Computed values

formula; space group; case; theory; remark; highest phonon wavenumber at q = 0 (without LO–TO splitting) [1/cm]; lab value
InYAuAg; F-43m; -; PET-OMAD-S (machine-learned potential); without LO-TO splitting; 159; -
SbB3N4; P-4m2; -; GFN1-xTB (tight binding); without LO-TO splitting; 1006; -
MgCdSSe; Pmc21; -; GGA-PBEsol; without LO-TO splitting; 340; -
SrCuAgSiSSe3; P1; -; r²SCAN; without LO-TO splitting; 491; -
YCd2SbO6; R3; strained +1.5% in shear between [0001] and [11-20]; MACE-MPA-0 (machine-learned potential); without LO-TO splitting; 669; -
AgSbSn2; P4/mmm; -; PET-OMat-S (machine-learned potential); without LO-TO splitting; 97; -
Mn2Fe2PdNi; P2/m; -; r²SCAN; without LO-TO splitting; 287; -
LaAlSeS; Pm; +0.8% biaxial strain in the (001) plane; PET-OMAD-S (machine-learned potential); without LO-TO splitting; 290; -
Pb3SnTe4; R-3m; -; r²SCAN; without LO-TO splitting; 126; Sn0.25Pb0.75Te (alloy, Fm-3m): highest zone-centre phonon = 35.7 cm⁻¹ (film, 300 K, infrared reflectivity)
Ta2Si; I4/mcm; -2.4% biaxial strain in the (110) plane; r²SCAN; without LO-TO splitting; 482; -
MnNi7; Fm-3m; -; HSE; without LO-TO splitting; 312; -
TiSi5C6; P3m1; -; HSE; without LO-TO splitting; 934; -
Ba2Li3Ge; R-3m; lattice fixed to that of Ba2Mg3Ge; GGA-PBEsol; without LO-TO splitting; 304; -
SrCaSb; I4/mmm; pressurized to 2 GPa; GGA-PBEsol; without LO-TO splitting; 223; -
Au3Zn; P4/mmm; -; DFT-LDA; without LO-TO splitting; 210; -
Ca5SeS3Te; Cm; -; GGA-PBEsol; without LO-TO splitting; 265; -
Ni5InTe; P4/mmm; -; GGA-PBEsol; without LO-TO splitting; 255; -
Mo2Rh; Fd-3m; -; HISS; without LO-TO splitting; 256; -
CsZn4BiAs2; P4/mmm; -1% uniaxial strain along [001]; r²SCAN; without LO-TO splitting; 216; -
In4Sn2TeS; I-4; -; PET-MAD-S 1.6 (machine-learned potential); without LO-TO splitting; 218; -
Al5As3O3; Pmm2; -; SevenNet-0 (machine-learned potential); without LO-TO splitting; 891; -
CuBS2; I-42d; +1% uniaxial strain along [110], other dimensions held; r²SCAN; without LO-TO splitting; 651; -
CsRb3AuICl2; Pm; -; r²SCAN; without LO-TO splitting; 126; -
In2Al5As5P2; R3m; -; PET-MAD-S 1.6 (machine-learned potential); without LO-TO splitting; 398; -